With GGA-PBEsol, we obtain for Sn2Ge7Si (space group P1) an average volume per atom of 25 Å³/atom.
Calculations on VGe2 (space group P6222) with AM05 yield an average volume per atom of 14 Å³/atom.
With GGA-PBEsol, we obtain for Hf2GeN (space group P63/mmc) (under biaxial strain of +1.2% in the (0001) plane) an average volume per atom of 15 Å³/atom.
Calculations on Te2AsPI2 (space group Pm) with PET-OMat-S+D3(BJ) (machine-learned potential) yield an average volume per atom of 31 Å³/atom.
Calculations on Sn2SeTe (space group R-3m) with r2SCAN meta-GGA yield an average volume per atom of 30 Å³/atom.
With Stillinger-Weber (force field), we obtain for ordered Cd0.8Hg0.2S (space group I-4m2) an average volume per atom of 25 Å³/atom.
With GGA-PBEsol, we obtain for ordered Ta0.5Nb1.5BC (space group Cm) an average volume per atom of 11 Å³/atom.
Calculations on ordered PbSnS0.5Se1.5 (space group Pmm2) with HISS yield an average volume per atom of 28 Å³/atom.
With r2SCAN meta-GGA, we obtain for 2H-carborundum (under uniaxial strain of -0.8% in the [1-100] direction) an average volume per atom of 10 Å³/atom. In experiments on unstrained SiC (P63mc), the volume is 10.34 Å³/atom (diffraction).
With MACE-MPA-0 (machine-learned potential), we obtain for MgZn3S2Se2 (space group R3m) an average volume per atom of 23 Å³/atom.
With GGA-PBEsol, we obtain for Y3Co2Zn (space group P4/mmm) an average volume per atom of 19 Å³/atom.
Calculations on wurtzite aluminium nitride (space group P63mc) (under uniaxial strain of +1% in the [0001] direction) with DFT-LDA yield an average volume per atom of 10 Å³/atom. Measurements on unstrained AlN (P63mc) find a volume of 10.43 Å³/atom (diffraction).
Calculations on Na2MnSnCl6 (space group R3) with PET-OMat-S (machine-learned potential) yield an average volume per atom of 26 Å³/atom.
Calculations on Al4P3N (space group Pm-3m) with DFT-LDA yield an average volume per atom of 14 Å³/atom.
With r2SCAN meta-GGA, we obtain for Bi2VSbO8 (space group I-4) an average volume per atom of 13 Å³/atom.
With PET-OMat-S+D3(BJ) (machine-learned potential), we obtain for ordered W0.5Mo0.5S1.5Se0.5 (space group P3m1) (at 4 gigapascals) an average volume per atom of 17 Å³/atom.
Calculations on CdRhPdZn (space group F-43m) with r2SCAN meta-GGA yield an average volume per atom of 15 Å³/atom.
Calculations on BaCd2Ge2 (space group I4/mmm) with MACE-MPA-0 (machine-learned potential) yield an average volume per atom of 26 Å³/atom. Experimentally, it has a volume of 25.03 Å³/atom (298 K, diffraction).
With rVV10, we obtain for InAlO3 (space group Cmc21) an average volume per atom of 13 Å³/atom.
Calculations on Ca2Pd3In (space group R-3m) with MACE-MPA-0 (machine-learned potential) yield an average volume per atom of 21 Å³/atom.
Calculations on ilmenite magnesium titanium trioxide with WC yield an average volume per atom of 10 Å³/atom. When it is measured, the volume is 10.25 Å³/atom (diffraction).
Calculations on SrH4O2BrCl (space group Cm) with r2SCAN meta-GGA yield an average volume per atom of 18 Å³/atom.
Calculations on YInCO (space group R-3m) with SG4 yield an average volume per atom of 15 Å³/atom.
Calculations on ordered In0.25Al0.75As0.25Sb0.75 (space group Pm) with r2SCAN+D3(BJ) yield an average volume per atom of 29 Å³/atom.